Calculated properties

We ran DFT (LDA) on a MgCuP(11-20) slab (space group P63mc) (9.9 Å film) (remark: doubtful: the cells may differ in a second way, such as a distortion that only some of them made, so their differences needn't come from the stated change) and found that its ionization potential is 4.32 eV.
We ran r²SCAN+SOC on a Cu2SnS3(010) slab (space group Imm2) (5.7 Å film) and found that its ionization potential is 5.23 eV. When Cu2SnS3 (Cc) is measured, the ionisation energy is 5.18 eV (powder, photoemission yield spectroscopy).
When the (110) surface of Fr2NaFeCl6 (space group Fm-3m) (14.6 Å film) is calculated with DFT-PBEsol, the ionization potential is 5.95 eV.
We ran HISS on a (110) film of CsSnS3 (about 7 Å thick, with Te for the outermost S) and found that its ionization potential is 5.83 eV.
We ran WC on a ZrRhAs(110) slab (space group F-43m) (10.7 Å film) and found that its ionization potential is 3.73 eV.
We ran TPSS on a 2D sheet of PtS2 (space group Pbca) (3 layers) and found that its ionization potential is 5.30 eV.
When a CaVAs2O8(100) slab (space group C2/m) (8.0 Å film) is calculated with DFT-PBEsol, the ionization potential is 6.98 eV.
We ran DFT-PBEsol on a scheelite RbReO4(001) slab (16.2 Å film) and found that its ionization potential is 7.56 eV.
We ran DFT-PBEsol on the (11-20) surface of Pb2CGe (space group R3m) (8.1 Å film) (remark: doubtful: the cells may differ in a second way, such as a distortion that only some of them made, so their differences needn't come from the stated change) and found that its ionization potential is 3.87 eV.
When a Pb3SnS4(10-10) slab (space group R-3m) (6.0 Å film) is calculated with DFT-PBEsol, the ionization potential is 4.34 eV.
When a LiZrRhSn(110) slab (space group F-43m) (4.5 Å film) is calculated with optB88-vdW, the ionization potential is 3.22 eV.
We ran DFT-r2SCAN on a VAlF5(001) slab (space group Immm) (7.6 Å film) and found that its ionization potential is 6.78 eV.